First-principles data

Q: What does PET-OMAD-S (machine-learned potential) give for ZnSiN₂ [R3m]?
A: The volume is 10 Å^3/atom.

Task: estimate the r²SCAN+rVV10 result for ordered In₀.₅Al₀.₅N [P4/mmm].
Answer: volume 11 Å^3/atom

Q: What does DFT-PBEsol give for YScIn2N4 [Pmmm]?
A: The volume is 13 Å^3/atom.

Q: What does revPBE give for beta-Pd₃Mg?
A: The volume is 16 Å^3/atom.

Task: estimate the DFT (r2SCAN) result for W4MoCAs4 [P3m1] (-2.25% biaxial strain in the (11-20) plane).
Answer: volume 15 Å^3/atom

Task: estimate the r²SCAN+D3(BJ)-ATM result for NaGe2N3 [Cmc21].
Answer: volume 12 Å^3/atom

When VSi2 (P6422) is measured, the volume is 12.82 Å³/atom (diffraction).
Q: What does DFT-PBEsol give for C40 VSi2 [P6422]?
A: The volume is 12 Å^3/atom.

Q: What does MACE-MPA-0 (machine-learned potential) give for CdHgSSe [P3m1]?
A: The volume is 29 Å^3/atom.

Q: What does DFT-PBE give for TbReFe11 [Imm2]?
A: The volume is 13 Å^3/atom.

In experiments on TaV2 (Fd-3m), the volume is 15.29 Å³/atom (diffraction).
Task: estimate the DFT-PBEsol result for C15 TaV₂.
Answer: volume 15 Å^3/atom

In the lab, unstrained SiC (R3m) shows a volume of 10.36 Å³/atom (diffraction).
Q: What does DFT-PBEsol give for 4H-SiC [P6₃mc] (-1.2% (0001) biaxial strain)?
A: The volume is 10 Å^3/atom.

Task: estimate the DFT-PBEsol result for the lead zinc zirconium oxide PbZnZr₂O₆ [P4/mmm].
Answer: volume 14 Å^3/atom

Task: estimate the GFN1-xTB (tight binding) result for WMoS₃Se [P3m1] (+1% (0001) biaxial strain).
Answer: volume 18 Å^3/atom

Experimentally, CsAgO (I4/mmm) has a volume of 26.96 Å³/atom (diffraction).
Task: estimate the DFT (LDA) result for CsAgO [I4/mmm].
Answer: volume 25 Å^3/atom

Q: What does DFT-PBEsol give for GeSi₃C₃Sn [Cm]?
A: The volume is 14 Å^3/atom.

Q: What does CHGNet 0.3.0 (machine-learned potential) give for PtNiGeSi [Pmn2₁] (uniaxial strain ε = +0.8% along [001])?
A: The volume is 15 Å^3/atom.

Q: What does PET-OMAD-S (machine-learned potential) give for the tungsten molybdenum silicide W₂MoSi₆ [C222] (uniaxial strain ε = +2.4% along [100])?
A: The volume is 13 Å^3/atom.

Task: estimate the DFT (r2SCAN) result for ordered W₀.₅Mo₁.₅N [P4̄m2] (ordering with P4̄m2 symmetry, 33% of pairs unlike).
Answer: volume 12 Å^3/atom

Q: What does DFT-PBE give for ZrSiC₂ [P3m1] (ordering with P3m1 symmetry, 12% of pairs unlike)?
A: The volume is 13 Å^3/atom.

Task: estimate the DFT-PBE result for HfSi₃C₄ [P3m1] (external pressure of 6 GPa).
Answer: volume 12 Å^3/atom

Task: estimate the SevenNet-l3i5+D3(BJ) (machine-learned potential) result for AlInGa2S6 [R3].
Answer: volume 19 Å^3/atom

Task: estimate the DFT (r2SCAN) result for TiTaRu₂ intermetallic [Fm3̄m].
Answer: volume 15 Å^3/atom

Task: estimate the DFT-PBEsol result for Sn₂SiGe₃ [P3m1] (-1% (0001) biaxial strain).
Answer: volume 26 Å^3/atom

In experiments on SrGeO3 (C2/c) at ambient pressure, the volume is 15.91 Å³/atom (293 K, diffraction).
Task: estimate the MACE-MPA-0 (machine-learned potential) result for SrGeO₃ [R32] (external pressure of 15 GPa).
Answer: volume 12 Å^3/atom

Experiment gives unstrained GaN (P63mc) a volume of 11.52 Å³/atom (diffraction).
Q: What does DFT-PBEsol give for wurtzite GaN [P6₃mc] (+3.6% (112̄0) biaxial strain)?
A: The volume is 12 Å^3/atom.

Task: estimate the PBE+D3(BJ) result for GaBNP [P6̄m2].
Answer: volume 15 Å^3/atom

Task: estimate the SevenNet-0+D3(BJ) (machine-learned potential) result for ordered InSe₀.₇₅S₀.₂₅ [P3m1].
Answer: volume 29 Å^3/atom

Task: estimate the DFT-PBE result for the nickel zirconium phosphide NiZrP₂ [P4/nmm].
Answer: volume 15 Å^3/atom

Q: What does PET-MAD-S 1.6+D3(BJ) (machine-learned potential) give for the sodium lanthanum zirconium oxide NaLaZr₂O₆ [I4̄2m] (-1% (001) biaxial strain)?
A: The volume is 13 Å^3/atom.

When VCo2Sn (Fm-3m) is measured, the volume is 13.46 Å³/atom (diffraction).
Q: What does DFT-PBEsol give for Heusler VCo₂Sn?
A: The volume is 13 Å^3/atom.

As measured, unstrained CaSO4 (Cmcm) has a volume of 12.73 Å³/atom (diffraction).
Task: estimate the DFT (r2SCAN) result for CaSO4 [F-43m] (+2% uniaxial strain along [111]).
Answer: volume 25 Å^3/atom

Q: What does DFT-PBE give for PdAuIn₈ intermetallic [C222]?
A: The volume is 25 Å^3/atom.